Computed values

With PBEsol, we obtain for Ag9 Cu1 (Pmmm) (remark: doubtful: the k-mesh, or the interpolation on it, may be too coarse) a density of states within about 0.2 eV of the Fermi level of 0.254 states/eV per atom.
With rSCAN, we obtain for Ga1 Mn2 N1 Pd1 (P4/mmm) (remark: not the ground state; doubtful: it relaxed to a cell whose proportions differ from the given one's by over 8%) a density of states within about 0.2 eV of the Fermi level of 0.526 states/eV per atom, a spin polarisation near the Fermi level of -4.81 % and a largest spin moment on one atom of 3.582 μB.
With HSE06, we obtain for Mo1 Nb2 Si2 (P4/mbm) a lowest optical phonon at the zone centre (negative if imaginary) of 130.1 cm⁻¹.
With LDA, we obtain for C40 titanium disilicide (4.5 GPa) a density of states within about 0.2 eV of the Fermi level of 0.388 states/eV per atom.
Calculations on YTaN2O (P4mm) (at 10 GPa) with LAK yield a mean electron mass of 0.26 m_e.
Calculations on Cd4 S3 Se1 (Pm) with PET-OMat-S (machine-learned potential) yield a volume of 27.1 Å³/atom.
Calculations on As1 F3 O4 Sn3 (R3) with HSE06 yield a calculated smallest direct gap of 4.355 eV.
With PBEsol, we obtain for half-Heusler ErNiSb (F-43m) a density of 9.428 g/cm³, a mean distance to the nearest neighbour of 2.709 Å, a lattice constant a of 6.257 Å and a mean distance from the Er site to its 4 nearest neighbours of 2.709 Å. In experiments on it, a = 6.247 Å (half-Heusler, MgAgAs type).
Calculations on Gd3 Nb1 O7 (C2221) with PBEsol yield a volume of 13.5 Å³/atom.
With r2SCAN, we obtain for Br3 Li1 Na2 O3 W1 (R3) an energy of formation of -1.89 eV/atom.
With r2SCAN, we obtain for Ge2 Hg1 Pd8 (C2/m) a volume of 15.7 Å³/atom.
Calculations on Cu3 Nb1 (Fm-3m) with PBEsol+DMFT yield a largest lasting moment of a d shell in the paramagnet of 0.101 μB, a largest instantaneous moment of a d shell of 1.796 μB and a mass enhancement of the quasiparticles of 1.089.
Calculations on NaHgPbSb (F-43m) with MACE-MPA-0 (machine-learned potential) (remark: without LO-TO splitting) yield a top optical phonon of 118 cm-1.
With r2SCAN, we obtain for GdGa2 (P6/mmm) a net moment of 2.42 μB/atom.
With PBEsol, we obtain for In3 Ni2 Ti3 (P-62m) (in the unit cell of Ti3Rh2In3) a net moment of 0.14 μB/atom.
With PBEsol, we obtain for Hf1 Ir1 Mn1 Rh1 (P-42m) (in the unit cell of HfMnRhFe) a mean distance to the nearest neighbour of 2.613 Å and a mean distance from the Ir site to its 14 nearest neighbours of 2.809 Å.
With MACE-MPA-0 (machine-learned potential), we obtain for In3GaP2Sb2 (Pm) a bulk modulus of 47 GPa.
Calculations on Hg1 Ru2 Sc8 Zn1 (I4/mmm) with r2SCAN yield a net moment of 0.18 μB/atom.
With HSE06, we obtain for cubic potassium hexabromotellurate(IV) (-2% uniaxial deformation along [001]) a calculated smallest direct gap of 2.871 eV, a hole mass (harmonic mean over directions) of 1.334 m_e, an energy relative to the unstrained cell of 0.477 meV/atom and a uniaxial stress, positive in tension of -0.213 GPa.
Calculations on Ba2BiVN4 (P4mm) with PET-MAD-S 1.6 (machine-learned potential) yield an elastic constant C44 of 5.18 GPa and a Poisson's ratio (Hill average) of 0.382.
Calculations on strontium orthovanadate (R-3m) (under biaxial strain of -1.5% in the (0001) plane) with B1WC yield a calculated smallest direct gap of 5.397 eV. Experimentally, unstrained Sr3V2O8 (R-3m) has a band gap of 3.75 eV (powder, UV-vis diffuse reflectance).
Calculations on Mo2Ta2S3Te5 (P3m1) with LDA (remark: doubtful: it includes the strain energy of another functional's geometry) yield an energy of formation of -0.54 eV/atom.
With PBEsol, we obtain for Co2 Ir1 Ni1 (P4/mmm) an energy of formation of 0.04 eV/atom.
With MACE-MPA-0 (machine-learned potential), we obtain for Ru1 Sn5 U1 (P4/mmm) an elastic constant C44 of 28.28 GPa, a Poisson's ratio (Hill average) of 0.338, a longitudinal speed of sound in a polycrystal of 3.717 km/s, a transverse speed of sound in a polycrystal of 1.837 km/s and an elastic Debye temperature of 214.8 K.